Calculated properties

With DFT (LDA), we obtain for BaMnSb$_{2}$ (space group I4/mmm) (under 1.5 GPa pressure) a magnetic moment of 0.00 μ_B/atom. Calculations on LiSrGaP$_{2}$ (space group I-4m2) with DFT-PBEsol (remark: without LO-TO splitting) yield a maximum zone-center phonon frequency (no LO-TO splitting) of 442 1/cm. With DFT-PBE, we obtain for TlLuO$_{2}$ (space group R-3m) a crystallographic density D$_{x}$ of 10.24 g/cm³, an average distance from each atom to its closest neighbor of 2.437 Å, a lattice parameter along the a axis of 3.437 Å, a unit-cell edge length c of 19.56 Å and an average nearest-neighbor distance at the 6-coordinate Tl site of 2.927 Å. With DFT-r2SCAN, we obtain for MoGeSi (space group I4mm) (remark: doubtful: it includes the strain energy of another functional's geometry) a ΔE$_{f}$ of -0.25 eV atom⁻¹. As measured, SnSSe (alloy, P-3m1) has a band gap of 1.59 eV (nanostructure, diffuse reflectance). Calculations on SnSSe (space group P63mc) (on the lattice of WSSe) with LDA+SOC yield a calculated band-gap energy of 0.00 eV. With DFT-PBEsol, we obtain for Sr$_{6}$Ru$_{2}$ZnO$_{12}$ (space group C2/m) (-2.4% biaxial strain parallel to (001)) an E(ε) − E(0) of 12.86 meV per atom and a mean in-plane normal stress in the tension-positive convention of -6.497 GPa. With DFT-r2SCAN, we obtain for Mg$_{3}$ZnS$_{4}$ (space group R-3m) (under 6 GPa pressure) a calculated smallest valence-to-conduction band gap at the same k-point of 2.827 eV. Calculations on NbZr$_{2}$CN$_{2}$ (space group Immm) with DFT-PBE yield a density of electronic states g(E) within roughly 0.2 eV on either side of the Fermi level of 0.348 states/eV per atom. With DFT-HSE06, we obtain for Cs$_{2}$Ge$_{2}$Cl$_{3}$Br$_{3}$ (space group P-4m2) a calculated band-gap energy of 1.38 eV. With DFT-r2SCAN, we obtain for In$_{4}$GaAs$_{2}$Sb$_{3}$ (space group I-4m2) a ΔE$_{f}$ of -0.26 eV atom⁻¹. With BLYP, we obtain for Sr$_{4}$PtO$_{6}$ (space group R-3c) (uniaxial strain ε = +2% along [1-100]) (remark: doubtful) a harmonic average of the effective mass of holes over crystal directions of 3.003 m_e. With DFT-PBEsol, we obtain for an isolated sheet of AlP an ionization potential of 5.53 eV.